DFT results

orthorhombic Ca$_{2}$In (space group No. 36) was studied in BEEF-vdW (remark: doubtful), where its electronic DOS in a window of about ±0.2 eV centered on the Fermi energy equals 0.604 states/eV per atom. Within N12-SX, Sc2TiPd (space group P4/mmm) is found to have a calculated energy gap of 0.00 eV. Within r2SCAN, X2-Y2SiO5 (space group C2/c) (+1% biaxial strain in the (001) plane) is found to have a strain-induced change in total energy of 1.668 meV per atom and an average in-plane stress (σ$_{xx}$ + σ$_{yy}$)/2 (tensile > 0) of 2.267 GPa. cubic LiLuNiGe (space group No. 216) (using the LiLuNiSi cell parameters) was studied in EV93, where its electron effective mass m* equals 0.57 m_e. Within PBEsol, sulvanite (Cu$_{3}$VS$_{4}$) is found to have a V/N of 19.0 Å^3/atom. As measured, it has a volume of 19.59 Å³/atom (diffraction). trigonal ZnSbAs (space group No. 156) was studied in LDA (remark: doubtful), where its average band velocity magnitude at E$_{F}$ equals 9.374 10⁵ m/s. Within r2SCAN, monoclinic CuAgSbO$_{3}$ (space group No. 7) is found to have a θ$_{D}$ from elastic constants of 258.4 K. Within PET-OMat-S (machine-learned potential), tetragonal Ta$_{2}$Mn$_{4}$GeSi (space group No. 123) (remark: without LO-TO splitting) is found to have a highest Γ-point phonon frequency of 344 cm⁻¹. Within PBEsol, rhombohedral TiHgS$_{2}$ (space group No. 166) (using the ZrHgS$_{2}$ cell parameters) (remark: doubtful: the gap is so narrow that the bands may be crossed or inverted) is found to have a calculated lowest direct bandgap of 0.022 eV. Within PBEsol, tetragonal FeNi$_{4}$Zn$_{3}$ (space group No. 123) is found to have an electronic DOS in a window of about ±0.2 eV centered on the Fermi energy of 0.530 states/eV per atom, a spin polarization around the Fermi energy of -27.44 %, a largest atomic spin magnetic moment of 2.567 μ_B, a MAE (positive for easy axis) of 0.020 meV per atom, a magnetocrystalline anisotropy energy density (positive for an easy axis) of 0.289 MJ/m³ and an orbital magnetic moment of the most magnetic element of 0.062 μ_B. Within BEEF-vdW, Sr2UCu2S5 (space group C2/m) is found to have a total magnetic moment per atom of 0.20 Bohr magnetons per atom. rhombohedral TiSn$_{3}$S$_{7}$Se (space group No. 160) (uniaxial strain ∥ [0001]: -1%) was studied in HSE06, where its V/N equals 23.0 Å^3/atom. tetragonal K$_{2}$LiAg$_{3}$V$_{2}$O$_{8}$ (space group No. 81) (+1% equibiaxial strain in (001)) was studied in evGW0@PBEsol, where its calculated energy gap equals 3.48 eV. Within HSE06@PBE, a sheet of SnS$_{2}$ is found to have an electron affinity (EA) of 4.94 eV. Within PET-OMat-S (machine-learned potential), CoPt4Fe3 (space group I4/mmm) (remark: not the ground state) is found to have a Hill-averaged shear modulus G$_{H}$ of 90.35 GPa, a Hill-averaged Young's modulus of 230.6 GPa, a highest zone-center phonon frequency of the computed cell of 250.6 cm⁻¹, a Hill-averaged Poisson ratio of 0.276, a longitudinal sound speed in the polycrystalline material of 4.401 km/s and an aggregate shear-wave velocity V$_{S}$ of 2.447 km/s. tetragonal Rb$_{4}$HfS$_{4}$ (space group No. 121) was studied in rMGGAC, where its electron effective mass m* equals 0.68 m_e. HfZr7Si8 (space group Cm) was studied in vdW-DF2, where its electronic DOS in a window of about ±0.4 eV centered on the Fermi energy equals 0.310 states/eV per atom. trigonal Nb$_{2}$MoS$_{2}$Se$_{4}$ (space group No. 156) (uniaxial strain ∥ [11$\bar{2}$0]: +2.4%) was studied in MS-PBEl, where its electronic DOS in a window of about ±0.2 eV centered on the Fermi energy equals 0.570 states/eV per atom. tetragonal La$_{2}$FeIr$_{4}$Ga$_{3}$ (space group No. 115) was studied in PBEsol (remark: not the ground state), where its total magnetic moment per atom equals 0.33 Bohr magnetons per atom. Within r2SCAN, tetragonal ordered Zn$_{0.5}$Cd$_{0.5}$Te (space group No. 115) (+3% strain along [110], no Poisson relaxation) is found to have an electron effective mass m* of 0.09 m_e. Within vdW-DF-cx, tetragonal Sc$_{4}$Au$_{3}$Cu (space group No. 123) (-0.75% equibiaxial strain in (001)) is found to have an electronic DOS in a window of about ±0.2 eV centered on the Fermi energy of 0.744 states/eV per atom. Within HSE06+D3, monoclinic C$_{4}$O$_{2}$Se$_{4}$ (space group No. 14) (-0.75% equibiaxial strain in (010)) is found to have a calculated lowest direct bandgap of 3.499 eV, a directionally averaged hole effective mass (harmonic mean) of 3.420 m_e, a strain-induced change in total energy of 0.283 meV per atom and an average in-plane stress (σ$_{xx}$ + σ$_{yy}$)/2 (tensile > 0) of -0.235 GPa. C15 ZrCr$_{2}$ (space group No. 227) ((111) in-plane biaxial strain of +3%, no out-of-plane cell relaxation) was studied in r2SCAN, where its electronic DOS in a window of about ±0.2 eV centered on the Fermi energy equals 0.624 states/eV per atom, its strain-induced change in total energy equals 32.60 meV per atom and its average in-plane stress (σ$_{xx}$ + σ$_{yy}$)/2 (tensile > 0) equals 11.04 GPa. Within HSE06+D3(BJ), monoclinic C$_{2}$H$_{6}$Mg (space group No. 14) is found to have an electron effective mass m* of 0.44 m_e.